Calculated properties

We ran HSE06 on Ca6S5Se (space group C2/m) (at 4 GPa) and found that its calculated E_g (direct) is 3.877 eV. We ran MN12-SX on ScTaN2O (space group #26) and found that its calculated E_g (direct) is 3.156 eV. When 4H-zinc sulphide (-0.8% uniaxial strain along [0001]) is calculated with PBEsol, the calculated E_g (direct) is 2.155 eV. Experiment gives unstrained ZnS (4H, P63mc) a band gap of 3.85 eV. We ran B3PW91 on KMgBiCl6 (space group P312) and found that its calculated E_g (direct) is 5.411 eV. We ran DD-r²SCANH on Al4As3Sb (space group #25) (+1% biaxial strain in the (001) plane) and found that its calculated E_g (direct) is 1.657 eV. When PbZn4Se5 (space group #44) is calculated with revM06, the calculated E_g (direct) is 3.532 eV. When GaAl4N5 (space group Immm) (at 6 GPa) is calculated with PBEsol, the calculated E_g (direct) is 3.527 eV. When delafossite silver indium oxide (+1% uniaxial strain along [11-20]) is calculated with HSE06, the calculated E_g (direct) is 2.603 eV. Experiment gives unstrained AgInO2 (3-layer polytype, R-3m) a smallest direct gap of 3.0 eV (powder, diffuse reflectance). We ran r²SCAN0+SOC on BaSrZnTeO6 (space group F-43m) and found that its calculated E_g (direct) is 4.465 eV. When Zn2SnGeO6 (space group #146) is calculated with r2SCAN, the calculated E_g (direct) is 2.697 eV. We ran HSE06 on strontium hexafluorozirconate (SrZrF6) (space group #225) and found that its calculated E_g (direct) is 9.338 eV. We ran PBEsol on NaInS2 (space group #156) and found that its calculated E_g (direct) is 1.834 eV. When Ca2PdO4 (space group Cmmm) is calculated with HSE06, the calculated E_g (direct) is 3.210 eV and the harmonic mean of the directional hole effective masses is 1.553 m0. When CaSr2As2 (space group #164) is calculated with LDA, the calculated E_g (direct) is 0.671 eV. We ran PBEsol+U on ZnCd2HgS4 (space group #111) and found that its calculated E_g (direct) is 0.839 eV. We ran HSE06 on fluorite cadmium fluoride (space group #225) and found that its calculated E_g (direct) is 5.732 eV. In the lab, CdF2 (Fm-3m) shows a smallest direct gap of 8.7 eV. We ran WC on wolframite-type magnesium molybdate and found that its calculated E_g (direct) is 2.479 eV. When MgMoO4 (C2/m) is measured, the optical gap is 4.97 eV (the energy at which the edge's Urbach tails converge, from 100 to 500 K, by optical absorption, on a single crystal). When NaBrF2 (space group #194) is calculated with HSE12, the calculated E_g (direct) is 3.648 eV. We ran LDA on GaAl2N3 (space group #139) (+1.6% biaxial strain in the (001) plane) and found that its calculated E_g (direct) is 3.068 eV. Measurements on GaAl2N3 (alloy, P63mc) find a band gap of 4.87 eV (film, optical transmittance and reflectance). We ran HSE06 on Sr3Ca3GeO8 (space group #12) (+1.5% biaxial strain in the (001) plane) and found that its calculated E_g (direct) is 3.663 eV. When CsPbTlCl6 (space group #149) (+1% biaxial strain in the (11-20) plane) is calculated with HSE06, the calculated E_g (direct) is 3.148 eV. We ran rev-vdW-DF2 on Cs2NaIrCl6 (space group #225) (+1.6% uniaxial strain along [110]) and found that its calculated E_g (direct) is 1.374 eV. We ran TASK on rubidium tellurate (Rb2TeO4) (space group #139) and found that its calculated E_g (direct) is 3.064 eV. When In3PSb2 (space group I-4m2) is calculated with M06-SX, the calculated E_g (direct) is 0.356 eV. When CdZn2Se3 (space group #44) is calculated with vdW-DF-C09, the calculated E_g (direct) is 0.988 eV. When Ba3SrO4 (space group Pm-3m) (+1.5% shear strain between [110] and [001]) is calculated with HSE06, the calculated E_g (direct) is 3.451 eV. When Na2PdH4 (space group #139) is calculated with WC, the calculated E_g (direct) is 2.057 eV. We ran GW (G0W0 from PBEsol) on Ba2TlInBr5Cl (space group #1) (on the lattice of Sr2TlInBr5Cl) and found that its calculated E_g (direct) is 4.943 eV. When SrZrAs2O8 (space group #12) is calculated with PBEsol, the calculated E_g (direct) is 3.445 eV. When BeZn2Se3 (space group #44) is calculated with HSE06, the calculated E_g (direct) is 3.108 eV. When MgZn3O4 (space group P-43m) (-4.5% uniaxial strain along [001]) is calculated with WC, the calculated E_g (direct) is 1.280 eV. Measurements on Mg0.25Zn0.75O (alloy, wurtzite, P63mc) find a band gap of 3.8 eV (film, 300 K, optical absorption). When GaAlAsSb (space group #25) (-1.5% biaxial strain in the (001) plane, other dimensions held) is calculated with AK13, the calculated E_g (direct) is 1.344 eV.